[the study of a defect (r2SCAN, against HSE06's band edges)] Ir3Si5 (space group P21/c), Ru on Ir's site: defect formation energy for a midgap Fermi level, minimized over the allowed atomic chemical potentials = -0.10 eV
[DFT (r2SCAN)] TiCu3Al (space group No. 63): average volume per atom = 13.0 Å³/atom
[DFT (r2SCAN)] Ag8Ta(BC4N4)7(CN)4 (space group No. 146): average volume per atom = 19.0 Å³/atom
[hybrid DFT (HSE06)] ordered Mg0.8Hg0.2S (space group No. 160): ΔEf = -1.30 eV atom⁻¹
[r2SCAN+U] barium manganese tetrafluoride (space group No. 36): average volume per atom = 15.9 Å³/atom; vs lab value: volume = 15.93 Å³/atom (245 K, diffraction)
[DFT (r2SCAN)] Rh2Bi3 (space group No. 194), (0001) facet: work function φ = 4.15 eV
[DFT (r2SCAN)] double perovskite La2ZnIrO6 (remark: the magnetic order is undecided): magnetic moment = 0.10 μB per atom
[hybrid DFT (HSE06)] scheelite-type silver pertechnetate: calculated lowest direct bandgap = 3.55 eV, calculated band gap including spin-orbit coupling = 3.41 eV, theoretical density = 5.11 g/cm³, decomposition energy ΔEd (compound minus competing phases) = -126 meV per atom
[DFT (r2SCAN)] Zr6CN5 (space group No. 12): average volume per atom = 12.2 Å³/atom
[DFT (r2SCAN)] Ag2InBO4 (space group I-4), (102) surface: E_surf = 0.84 J m-2
[DFT (r2SCAN)] nickel metasilicate (space group No. 15): theoretical density = 4.20 g/cm³, decomposition energy ΔEd (compound minus competing phases) = 31 meV per atom, cohesive energy = 5.82 eV atom⁻¹
[r2SCAN+rVV10] In2Se2S (space group No. 109), (2 1 1) facet: E_surf = 0.46 J m-2
[r2SCAN+rVV10] CaZrBi (space group No. 129): ΔEf = -0.73 eV atom⁻¹
[DFT (r2SCAN)] Ti4N (space group No. 10): average volume per atom = 14.5 Å³/atom
[DFT (r2SCAN)] Zn35VO36 (space group P3m1): ΔEf = -1.65 eV atom⁻¹
[DFT (r2SCAN)] Cu2CdSnTeSe3 (space group No. 8): ΔEf = -0.40 eV atom⁻¹
[RPA, on RPBE's structures] Ti2Nb2C3 (space group R-3m), (0001) surface, sites: 2: CO adsorption energy (RPA) = -2.31 eV
[DFT (r2SCAN)] Hf2Ta2Al3 (space group No. 191), (21-31) facet: work function φ = 4.08 eV
[r2SCAN+rVV10] diantimony triselenide (space group No. 164): ΔEf = -0.27 eV atom⁻¹; vs lab value: Sb2Se3 (Pnma): formation enthalpy = -127.9 kJ/mol (powder, 298.15 K, direct-synthesis block calorimetry)
[DFT (r2SCAN)] Th3P4-type La3Te4, (2 1 1) facet: E_ads(H) from r2SCAN = -0.60 eV
[DFT (r2SCAN)] LiSCN (space group Pnma): ΔEf = -0.45 eV atom⁻¹
[DFT (r2SCAN)] CsFe2S3 (space group No. 63): magnetic moment = 0.00 μB per atom
[DFT (r2SCAN)] Ba8Sr8Ca7SnMo8O48 (space group No. 216): ΔEf = -2.86 eV atom⁻¹
[hybrid DFT (HSE06)] Ba5SrO6 (space group No. 12): calculated band gap = 3.43 eV